| Crystal | Space group | System | Method | Remark | Result | expt. |
|---|---|---|---|---|---|---|
| Sc6SiGeS4 | Pmmm | 1 + 1 superlattice | r2SCAN meta-GGA | - | mass density 3.676 g/cm³; mean nearest-neighbor separation 2.651 Å; a-axis length 3.751 Å; lattice parameter b 5.309 Å; cell length c 11.31 Å; avg. distance from Ge to its 6 NNs 2.658 Å | - |
| Gd₄BiSbO₄ | P4/mmm | 1 + 1 superlattice | DFT (PBEsol) | - | mass density 8.536 g/cm³; mean nearest-neighbor separation 2.490 Å; a-axis length 3.856 Å; cell length c 13.40 Å; avg. distance from Bi to its 20 NNs 3.760 Å; avg. distance from Sb to its 20 NNs 3.681 Å | - |
| Y₂Ir₂AlGa₂ | Cm | - | r2SCAN meta-GGA | - | mass density 9.112 g/cm³; mean nearest-neighbor separation 2.661 Å; a-axis length 10.16 Å; lattice parameter b 4.106 Å; cell length c 7.010 Å; conventional unit cell angle β 114.7 degrees | - |
| NbSeS | R3m | 1 + 1 superlattice | r²SCAN+D3(BJ) | - | mass density 5.468 g/cm³; mean nearest-neighbor separation 2.512 Å; a-axis length 3.396 Å; cell length c 18.60 Å; avg. distance from Se to its 3 NNs 2.605 Å; avg. distance from S to its 3 NNs 2.465 Å | - |
| WN₂ | P6̄m2 | - | HSE06 hybrid DFT | - | mass density 12.47 g/cm³; mean nearest-neighbor separation 1.630 Å; a-axis length 2.899 Å; cell length c 3.875 Å; avg. distance from W to its 6 NNs 2.080 Å | WN2 (phase not stated): density 7.7 g/cm³ (298 K) |
| Cr2TiSe4 | C2/m | - | r2SCAN meta-GGA | - | mass density 5.463 g/cm³; mean nearest-neighbor separation 2.545 Å; a-axis length 13.58 Å; lattice parameter b 3.650 Å; cell length c 6.493 Å; conventional unit cell angle β 118.0 degrees | - |
| Ni₃Li | Pm3̄m | - | r2SCAN meta-GGA | - | mass density 7.194 g/cm³; mean nearest-neighbor separation 2.463 Å; a-axis length 3.483 Å; avg. distance from Ni to its 12 NNs 2.463 Å | - |
| LuCuSi | P6₃/mmc | - | DFT (PBEsol) | - | mass density 8.711 g/cm³; mean nearest-neighbor separation 2.546 Å; a-axis length 4.065 Å; cell length c 7.104 Å; avg. distance from Lu to its 12 NNs 2.943 Å | a = 4.13, c = 7.04 Å (diffraction) |
| SrMg₂AsP | Cmmm | 1 + 1 superlattice | HSE06 hybrid DFT | - | mass density 3.430 g/cm³; mean nearest-neighbor separation 2.763 Å; a-axis length 5.932 Å; lattice parameter b 13.32 Å; cell length c 5.935 Å; avg. distance from P to its 4 NNs 2.577 Å | - |
| Hf₂OsIn₃ | P6₃/mmc | - | r2SCAN meta-GGA | - | mass density 12.43 g/cm³; mean nearest-neighbor separation 2.880 Å; a-axis length 5.561 Å; cell length c 8.893 Å; avg. distance from In to its 6 NNs 2.771 Å | - |
| CuAgC4N6 | Amm2 | 2 + 2 superlattice | HSE06+D3 | - | mass density 2.793 g/cm³; mean nearest-neighbor separation 1.309 Å; a-axis length 31.80 Å; lattice parameter b 3.603 Å; cell length c 6.300 Å; avg. distance from Cu to its 2 NNs 1.810 Å | - |
| Ti₄GaCuZn₆ | P2/m | 1 + 1 superlattice | r2SCAN meta-GGA | - | mass density 6.768 g/cm³; mean nearest-neighbor separation 2.610 Å; a-axis length 4.999 Å; lattice parameter b 4.986 Å; cell length c 7.058 Å; conventional unit cell angle β 90.36 degrees | - |
| Cs₂AuCuTeSe | Cm | 1 + 1 superlattice | HSE06 hybrid DFT | - | mass density 4.786 g/cm³; mean nearest-neighbor separation 2.832 Å; a-axis length 16.25 Å; lattice parameter b 5.659 Å; cell length c 5.531 Å; conventional unit cell angle β 90.63 degrees | - |
| Ba2Ca2SeSTe2 | Pm | 1 + 1 superlattice | r2SCAN meta-GGA | - | mass density 4.458 g/cm³; mean nearest-neighbor separation 3.108 Å; a-axis length 7.908 Å; lattice parameter b 4.546 Å; cell length c 7.913 Å; conventional unit cell angle β 109.3 degrees | - |
| Ir₃PtCoNi | Pm | 1 + 1 superlattice | DFT (PBEsol) | - | mass density 18.53 g/cm³; mean nearest-neighbor separation 2.560 Å; a-axis length 4.648 Å; lattice parameter b 2.685 Å; cell length c 12.78 Å; conventional unit cell angle β 90.06 degrees | - |
| ordered Zr₀.₅Ti₀.₅Te₀.₂₅S₀.₂₅Se₁.₅ | Pm | 2 + 2 superlattice | r²SCAN+D3(BJ) | - | mass density 5.153 g/cm³; mean nearest-neighbor separation 2.601 Å; a-axis length 6.373 Å; lattice parameter b 3.677 Å; cell length c 25.08 Å; conventional unit cell angle β 90.00 degrees | - |
| Ca₂MgBeSb₂H₂ | P3m1 | 3 + 3 superlattice | HSE06 hybrid DFT | - | mass density 3.757 g/cm³; mean nearest-neighbor separation 2.115 Å; a-axis length 4.328 Å; cell length c 29.34 Å; nearest-neighbor distance averaged over Be atoms 1.439 Å; nearest-neighbor distance averaged over Mg atoms 1.879 Å | - |
| Cu₆InSn | P3̄m1 | 2 + 2 superlattice | r2SCAN meta-GGA | - | mass density 9.124 g/cm³; mean nearest-neighbor separation 2.602 Å; a-axis length 5.496 Å; cell length c 8.555 Å; avg. distance from Sn to its 12 NNs 2.738 Å; avg. distance from In to its 12 NNs 2.739 Å | - |
| ordered Sr₀.₅Ca₀.₅RhO | P4̄m2 | 1 + 1 superlattice | r2SCAN meta-GGA | - | mass density 6.038 g/cm³; mean nearest-neighbor separation 2.149 Å; a-axis length 3.885 Å; cell length c 6.658 Å; avg. distance from Ca to its 4 NNs 2.488 Å; avg. distance from Sr to its 4 NNs 2.632 Å | - |
| YCu4In | F-43m | - | r2SCAN meta-GGA | - | mass density 8.201 g/cm³; mean nearest-neighbor separation 2.681 Å; a-axis length 7.185 Å; avg. distance from Cu to its 6 NNs 2.540 Å | - |
| Ag₄PtAu | P3̄m1 | 1 + 1 superlattice | r2SCAN meta-GGA | - | mass density 13.53 g/cm³; mean nearest-neighbor separation 2.862 Å; a-axis length 2.866 Å; cell length c 14.20 Å; avg. distance from Au to its 12 NNs 2.895 Å; avg. distance from Pt to its 12 NNs 2.862 Å | - |
| Na₂RhSbSe₄ | P2/m | 1 + 1 superlattice | r2SCAN meta-GGA | - | mass density 5.276 g/cm³; mean nearest-neighbor separation 2.717 Å; a-axis length 6.778 Å; lattice parameter b 3.929 Å; cell length c 7.293 Å; conventional unit cell angle β 108.1 degrees | - |
| VPd₂ | Immm | - | r2SCAN meta-GGA | - | mass density 10.35 g/cm³; mean nearest-neighbor separation 2.680 Å; a-axis length 2.720 Å; lattice parameter b 3.771 Å; cell length c 8.255 Å; avg. distance from Pd to its 12 NNs 2.716 Å | a = 2.75, b = 3.751, c = 8.25 Å (diffraction, on the paper's own axes) |
| PdPt₂NiSiGe | P3m1 | 1 + 1 superlattice | r2SCAN meta-GGA | - | mass density 12.43 g/cm³; mean nearest-neighbor separation 2.410 Å; a-axis length 3.960 Å; cell length c 6.453 Å; avg. distance from Ge to its 7 NNs 2.456 Å; avg. distance from Si to its 7 NNs 2.434 Å | - |
| HfMn₂Co₂Zn | Imm2 | 1 + 1 superlattice | DFT (PBEsol) | not the ground state | mass density 10.47 g/cm³; mean nearest-neighbor separation 2.428 Å; a-axis length 4.519 Å; lattice parameter b 4.873 Å; cell length c 6.791 Å; avg. distance from Mn to its 6 NNs 2.337 Å | - |
| PdPtZn₂O₄ | R3̄m | 2 + 2 superlattice | r2SCAN meta-GGA | - | mass density 8.985 g/cm³; mean nearest-neighbor separation 1.956 Å; a-axis length 2.948 Å; cell length c 73.12 Å; avg. distance from Pd to its 2 NNs 1.933 Å; avg. distance from Pt to its 2 NNs 1.938 Å | - |
| Pd₆CuAuIn₂ | C2 | 1 + 1 superlattice | r2SCAN meta-GGA | - | mass density 11.88 g/cm³; mean nearest-neighbor separation 2.740 Å; a-axis length 4.722 Å; lattice parameter b 14.58 Å; cell length c 4.724 Å; conventional unit cell angle β 104.0 degrees | - |
| Mn₂CoIrPt₄ | P4/mmm | 2 + 2 superlattice | DFT (PBEsol) | not the ground state | mass density 17.29 g/cm³; mean nearest-neighbor separation 2.659 Å; a-axis length 3.804 Å; cell length c 15.15 Å; avg. distance from Ir to its 12 NNs 2.713 Å; avg. distance from Co to its 12 NNs 2.660 Å | - |
| ordered Mg₀.₅Cd₀.₅At₂ | P222₁ | 2 + 2 superlattice | HSE06 hybrid DFT | - | mass density 5.565 g/cm³; mean nearest-neighbor separation 2.863 Å; a-axis length 6.881 Å; lattice parameter b 12.29 Å; cell length c 6.891 Å; avg. distance from Mg to its 4 NNs 2.844 Å | - |
| ordered In₀.₂₅Al₀.₅Ga₀.₂₅As₀.₂₅P₀.₂₅Sb₀.₅ | P1 | 2 + 2 superlattice | HSE06 hybrid DFT | - | mass density 4.651 g/cm³; mean nearest-neighbor separation 2.495 Å; a-axis length 5.950 Å; lattice parameter b 5.958 Å; cell length c 11.84 Å; avg. distance from P to its 4 NNs 2.443 Å | - |
| Y₄PdAuPb₂ | P1̄ | 2 + 2 superlattice | r2SCAN meta-GGA | - | mass density 8.503 g/cm³; mean nearest-neighbor separation 2.978 Å; a-axis length 6.136 Å; lattice parameter b 8.114 Å; cell length c 8.987 Å; avg. distance from Pd to its 9 NNs 3.084 Å | - |
| ordered Ba₀.₂₅Sr₀.₇₅InAs₀.₅P₀.₅ | I4mm | 1 + 1 superlattice | r2SCAN meta-GGA | - | mass density 4.782 g/cm³; mean nearest-neighbor separation 2.716 Å; a-axis length 6.295 Å; cell length c 18.77 Å; nearest-neighbor distance averaged over P atoms 2.466 Å; nearest-neighbor distance averaged over As atoms 2.541 Å | - |